Calculated properties

When FeNi [Pm-3m] is calculated with revTPSS, the volume is 11 Å³/atom. When FeNi (P4/mmm) is measured, the volume is 11.49 Å³/atom (diffraction).